PBEsol run on Sr₃Y₂Ag₂O₅Se₂ (space group I4/mmm) finished: cell volume per atom = 18.4 Å3/atom
PET-MAD-S 1.6 (machine-learned potential) run on Ti3IrCuIn3 (space group P-6) finished: bulk modulus B0 = 108 GPa
MS1 run on Ca₂ScO₃ (space group Immm) finished: ΔEf = -2.96 eV per atom
r²SCAN run on AuNi3 (space group Pm-3m) finished: cell volume per atom = 12.3 Å3/atom
HSE06 run on V₅Ag (space group Cmmm) finished: wavenumber of the lowest-lying optical phonon at the Brillouin zone centre (negative if imaginary) = 123.0 1/cm
PBEsol run on BaCdPt₂O₆ (space group Amm2) finished: effective mass of electrons = 1.18 m_0
PET-OMAD-S (machine-learned potential) run on Cd₃SnS₃Te (space group R3m) finished: cell volume per atom = 27.5 Å3/atom
r²SCAN+D3(BJ) run on YLuPAsO₈ (space group I4̄m2) finished: cell volume per atom = 12.2 Å3/atom
HSE06 run on W₃Ru (space group Immm) finished: cell volume per atom = 15.3 Å3/atom
r²SCAN+SOC run on AuAg₄ (space group Immm) (remark: doubtful: it includes the strain energy of another functional's geometry) finished: ΔEf = -0.04 eV per atom
PBEsol run on Al₆As₅Sb (space group P3m1), +1.5% (0001) biaxial strain finished: wavenumber of the lowest-lying optical phonon at the Brillouin zone centre (negative if imaginary) = 39.76 1/cm, mean κ_lat (T = 300 K) = 33.64 W/m-K, basal-plane (⊥ c) lattice thermal conductivity at T = 300 K = 40.35 W/m-K, Tr(κL)/3 at 300 K with zero isotopic mass variance = 33.85 W/m-K
PBEsol+SOC run on Ca2Fe4B4ON (space group Cmmm) finished: magnetization M = 0.41 μ_B/atom
LDA run on HfGe (space group Fm-3m) finished: cell volume per atom = 18.9 Å3/atom
SevenNet-l3i5 (machine-learned potential) run on La2MgO2 (space group I4/mmm) finished: arithmetic mean of the Voigt and Reuss shear moduli = 11.74 GPa, modulus of elasticity (Hill average) = 32.45 GPa, second-order elastic constant C11 = 73.54 GPa, second-order elastic constant C12 = 61.72 GPa, second-order elastic constant C13 = 43.07 GPa, second-order elastic constant C33 = 38.96 GPa
r²SCAN+D3(BJ) run on C3FN (space group P21/m) finished: ΔEf = 0.40 eV per atom
WC run on L12 VPt₃, +3% [001] uniaxial strain finished: magnetization M = 0.32 μ_B/atom [measured: unstrained VPt3 (Pm-3m): saturation moment per atom 0.025 μB (4.2 K, high-field magnetization to 150 kOe)]
BLYP run on Ag₂SrGeCl₆ (space group R3) finished: theoretical energy gap = 2.94 eV
PET-OMAD-S (machine-learned potential) run on Sc₃InAlN₅ (space group R3m) finished: bulk modulus B0 = 200 GPa
PET-MAD-S 1.6 (machine-learned potential) run on CdPb3Se3Te (space group R3m) finished: arithmetic mean of the Voigt and Reuss shear moduli = 8.26 GPa, modulus of elasticity (Hill average) = 22.14 GPa, second-order elastic constant C11 = 53.33 GPa, second-order elastic constant C12 = 39.50 GPa, second-order elastic constant C13 = 11.57 GPa, second-order elastic constant C33 = 19.71 GPa
r²SCAN+rVV10 run on Ga2AsSb (space group P3m1) finished: cell volume per atom = 25.5 Å3/atom
LDA run on LuZrPSe (space group R3m) finished: density of states within about 0.2 eV of the Fermi energy = 0.289 states/eV per atom, mean Fermi velocity ⟨vF⟩ = 3.528 10⁵ m/s
PBEsol run on CaPtPb₂O₆ (space group Cmmm), under an applied pressure of 2.5 GPa finished: wavenumber of the lowest-lying optical phonon at the Brillouin zone centre (negative if imaginary) = 69.67 1/cm
PET-OMat-S+D3(BJ) (machine-learned potential) run on Mg₂SnGeN₄ (space group Pmn2₁), -1% [100] uniaxial strain finished: cell volume per atom = 12.7 Å3/atom
HSE06+D3(BJ) run on HfMoS₃Te (space group P3m1) finished: wavenumber of the lowest-lying optical phonon at the Brillouin zone centre (negative if imaginary) = 30.40 1/cm